A nanosheet of Si3C5 (-1.6% biaxial strain in its plane) was studied in DFT-PBE, where its strain energy equals 9.349 meV atom⁻¹ and its mean in-plane stress (σ_xx + σ_yy)/2 (negative in compression) equals -4.863 N/m.
beta-cristobalite silica (I-42d, tetragonal) (at 2.5 GPa) was studied in non-SCC DFTB (tight binding), where its cell volume per atom equals 12.7 Å^3/atom. As measured, SiO2 (P3221) at ambient pressure has a volume of 12.57 Å³/atom (diffraction).
Within RPBE, In3NPAs (P3m1, trigonal) is found to have an electronic DOS in a window of about ±0.2 eV centered on the Fermi energy of 0.118 states/eV per atom.
Within GFN1-xTB (tight binding), Si2CGe (R3m, rhombohedral) (+3% uniaxial strain along [0001]) is found to have a calculated band gap of 0.00 eV.
Within DFT-r2SCAN, HCoSe2 (Cmcm, orthorhombic) is found to have an electronic DOS in a window of about ±0.2 eV centered on the Fermi energy of 0.282 states/eV per atom.
Within LAK, Mo3Fe3Sn2 (R-3m, rhombohedral) is found to have an electronic DOS in a window of about ±0.2 eV centered on the Fermi energy of 0.685 states/eV per atom, a spin polarization near the Fermi level of -24.34 % and a highest spin moment of any atom of 2.780 μB.
A nanosheet of ordered W0.5Mo0.5Te2 (+2% biaxial strain in its plane) was studied in SevenNet-l3i5 (machine-learned potential) (remark: without LO-TO splitting), where its highest Γ-point phonon frequency equals 256 1/cm.
Within PBE+D3(BJ), ScSbSeTe2 (Cm, monoclinic) is found to have an average Sc-site bond length (6 nearest neighbors) of 2.861 Å.
NaAuF4 (I4/mcm) (+1% biaxial strain in the (110) plane) was studied in DFT-PBE (remark: doubtful), where its average electron effective mass equals 2.68 m_e.
Within DFT-HSE06, cubic potassium hexafluoromanganate(IV) is found to have a calculated band gap of 5.54 eV.
NbOS (Cmmm, orthorhombic) was studied in DFT-PBE, where its formation enthalpy equals -1.66 eV/atom.
Within SevenNet-l3i5 (machine-learned potential), ordered Sc0.5Ga0.5N (P3m1, trigonal) is found to have a bulk modulus B of 150 GPa.